DFT results

crystal; space group; case; theory; theoretical smallest direct gap [eV]; lab value
monoclinic MgCd₂C₃N₆(0 1 0) surface; C2/m; 10.3 Å film; HSE06@PBE; 3.608; -
beta-lead monoxide; Pbcm; sheet, 2 layers; HSE06+D3(BJ); 3.597; bulk PbO (P4/nmm): smallest direct gap 2.84 eV (300 K, optical absorption)